First-principles data

MACE-MPA-0 (machine-learned potential) run on PtNiGeSi (space group No. 31) finished: mean atomic volume = 14.5 A^3/atom
PBE+D3(BJ) run on Pt4Tl2Bi3I3 (space group No. 8) finished: enthalpy of formation = -0.28 eV/atom
DFT-PBE run on BaMn2As2 (space group No. 139), substitutional silicon impurity at the arsenic site (Si_As), 1 in 10 (remark: not the ground state) finished: density of states within about 0.4 eV of the Fermi energy = 0.719 states/eV per atom, spin polarization near the Fermi level = -20.77 %, net spin magnetic moment per cell = 19.77 Bohr magnetons, maximum local spin moment = 2.134 Bohr magnetons
DFT (LDA) run on Si3N4, (0001)-oriented slab, about 7 Å thick, with As for the outermost N finished: EA = 4.34 eV
HSE06@PBE run on InGaPAs(11-20) surface (space group No. 156), 4.1 Å film finished: IP = 5.97 eV
DFT (r2SCAN) run on beta-SbO2 (space group No. 15) finished: mean atomic volume = 12.8 A^3/atom [measured: volume 12.66 Å³/atom (diffraction)]
DFT-PBE run on TaNbN2 (space group No. 44) finished: calculated band gap = 0.40 eV
DFT-PBEsol run on InGa2Al3N6 (space group No. 1) (remark: doubtful: it relaxed to a cell whose proportions differ from the given one's by over 8%) finished: mean atomic volume = 11.5 A^3/atom
DFT-PBE run on InGa2SbAs2 (space group No. 156) (remark: doubtful) finished: density of states within about 0.4 eV of the Fermi energy = 0.040 states/eV per atom
DFT-PBEsol run on TaTi3Si4 (space group Pmmm), Hf substituting for Ti (site 2 of 3), 16.7% Hf finished: density of states within about 0.4 eV of the Fermi energy = 0.571 states/eV per atom
DFT (r2SCAN) run on ZrTiSi4(110) surface (space group No. 22), 4.2 Å film finished: work function = 3.52 eV
r2SCAN+D3(BJ) run on Sn2Pt2S7Se (space group No. 8), 2D slab, 2 layers (remark: doubtful) finished: EA = 5.05 eV
DFT-PBE run on CoNi3B2(110) surface (space group No. 42), 5.4 Å film finished: average nearest-neighbour interatomic distance = 2.035 Å, slab thickness between the outermost nuclei = 4.658 Å, closest atom–atom distance = 2.002 Å
r2SCAN+rVV10 run on MoSSe (space group No. 186), 2D slab, 2 layers (remark: doubtful) finished: average electron effective mass = 0.53 mₑ
LDA (VWN) run on hcp Ru (space group P63/mmc), (0001) surface, 17.0 Å film finished: density of states within about 0.2 eV of the Fermi energy = 0.970 states/eV per atom
DFT-PBE run on θ-Al2O3(100) surface (space group No. 12), 11.5 Å film finished: IP = 6.92 eV
HSEsol run on InAlAsSb (space group No. 156), substitutional lead impurity at the indium site (Pb_In), 1 in 9 finished: net spin magnetic moment per cell = 1 Bohr magnetons, maximum local spin moment = 0.037 Bohr magnetons
DFT (LDA) run on rutile-type WO2(100) surface, 7.4 Å film finished: average nearest-neighbour interatomic distance = 1.930 Å, slab thickness between the outermost nuclei = 7.550 Å, closest atom–atom distance = 1.886 Å
DFT-PBEsol run on In2Si2O7 (space group C2/m), (110) surface, 5.2 Å film finished: EA = 5.38 eV
MACE-MPA-0 (machine-learned potential) run on LaY5Ta2O14 (space group No. 12) finished: mean atomic volume = 13.8 A^3/atom
DFT-PBE run on B20 FeSi(001) surface, 8.8 Å film (remark: doubtful: it includes the strain energy of another functional's geometry) finished: surface energy γ = 2.41 J m⁻²
DFT-PBE run on gamma-ZrH(101) surface (space group No. 131), 5.4 Å film finished: surface energy γ = 1.53 J m⁻²
DFT-PBE run on In2GaP2As(010) surface (space group No. 44), 6.1 Å film finished: EA = 4.44 eV
DFT-PBE run on V2NbWO8 (space group No. 44) finished: density of states within about 0.4 eV of the Fermi energy = 0.450 states/eV per atom, spin polarization near the Fermi level = 31.38 %, maximum local spin moment = 1.703 Bohr magnetons